At the GGA-PBEsol level, Cd2Zn3S3Se2 (Imm2) (+2% biaxial strain in the (010) plane) shows a volume of 23.1 A^3/atom. According to HISS, Al<sub>2</sub>C (P-3m1) has a volume of 14.8 A^3/atom. According to HISS, HfTa<sub>3</sub>Nb<sub>4</sub> (P4/mmm) has a volume of 18.5 A^3/atom. According to PET-OMAD-S (machine-learned potential), kesterite-type CZTS (biaxially strained by +3.6% in the (001) plane) has a volume of 19.8 A^3/atom. As measured, unstrained Cu2ZnSnS4 (I-4) has a volume of 20.02 Å³/atom (293 K, diffraction). According to PET-OMat-S (machine-learned potential), IrAl<sub>3</sub> (P-3m1) has a volume of 15.6 A^3/atom. At the GFN1-xTB (tight binding) level, ordered Sn<sub>0.25</sub>Si<sub>0.25</sub>Ge<sub>0.5</sub> (Pm) shows a volume of 25.6 A^3/atom. According to LDA, TlTeH (P-1) has a volume of 25.9 A^3/atom. According to r²SCAN, Y<sub>3</sub>NiZn<sub>2</sub>Al<sub>3</sub> (P-62m) has a volume of 19.5 A^3/atom.